DFT results

At the TASK level, HfSSe3Sn (P3m1, trigonal) shows an effective mass of electrons of 0.45 m0.
According to DFT (PBEsol), ScZn2 (Fd-3m, cubic) has an electron-phonon coupling strength λ of 0.486 and an electron mean free path λ (300 K) of 3.409 nm.
According to PET-OMat-S (machine-learned potential), BeZn4S3Te2 (R3m) (+1% biaxial strain in the (10-10) plane) has a lowest optical-branch frequency at the BZ center (negative for an imaginary mode) of 32.73 cm^-1.
At the PET-OMAD-S (machine-learned potential) level, As3GeMg2PPb (P1, triclinic) shows a formation enthalpy of -0.2 eV atom⁻¹.
According to hybrid DFT (HSE06), NaRhCl6 (R-3) has a formation enthalpy of -0.6 eV atom⁻¹.
According to hybrid DFT (HSE06), Mo2NiRu3 (P-6m2, hexagonal) (+2.25% [11-20]/[1-100] shear strain) has a N(E) within ~0.2 eV of E_F of 0.597 states/eV per atom, a spin polarisation near the Fermi level of -0.30 % and a maximum site-projected spin moment of 0.968 Bohr magnetons.
According to r2SCAN+D3(BJ), Bi3InSe3Te3 (R3m, rhombohedral) has a density ρ of 7.280 g cm⁻³, a nearest-neighbor distance averaged over all atoms of 2.948 Å, a cell parameter a of 4.239 Å, a c of 59.88 Å and an average of the 6 shortest interatomic distances from the In site of 3.000 Å.
According to PET-OMat-S (machine-learned potential), C2PSbZr4 (P-6m2, hexagonal) has a lowest optical-branch frequency at the BZ center (negative for an imaginary mode) of 86.63 cm^-1.
According to DFT (PBEsol), TlSbCl6 (C2/m) has a mean distance between the Cl site and its first-shell neighbors of 2.397 Å.
According to DFT (PBEsol), Al3AsInN3 (Pm, monoclinic) has a lowest optical-branch frequency at the BZ center (negative for an imaginary mode) of 76.57 cm^-1.
At the PET-OMAD-S (machine-learned potential) level, Si7Sn5 (P3m1, trigonal) shows an elastic stiffness coefficient c44 of 18.58 GPa, a Hill-averaged Poisson ratio of 0.320, a H_V (empirical estimate) of 3.693 GPa, a v_L (polycrystal) of 4.648 km/s, a transverse elastic wave velocity in the polycrystal of 2.391 km/s and an elastic Debye temperature θ_D of 270.6 K.
According to DFT (PBEsol), LaY4 (I4/m, tetragonal) has a bulk modulus of 39 GPa.
At the SevenNet-l3i5 (machine-learned potential) level, AlCuNi (Amm2, orthorhombic) (remark: without LO-TO splitting) shows a top zone-centre optical mode of 405 cm^-1.
According to DFT (r2SCAN), CaOBr (C2/m) has a nearest-neighbor distance averaged over all atoms of 2.249 Å, a cell parameter a of 6.653 Å, a lattice parameter b of 4.143 Å and an average of the 10 shortest interatomic distances from the Br site of 3.470 Å.
In the lab, ZrO2 (P42/nmc) shows a highest zone-centre phonon of 648 cm⁻¹ (tetragonal, powder, Raman spectroscopy). According to DFT (PBEsol), t-zirconia (remark: without LO-TO splitting) has a top zone-centre optical mode of 642 cm^-1.
At the DFT (r2SCAN) level, LuO4Sb (Cmmm, orthorhombic) shows an elastic Debye temperature θ_D of 481.0 K.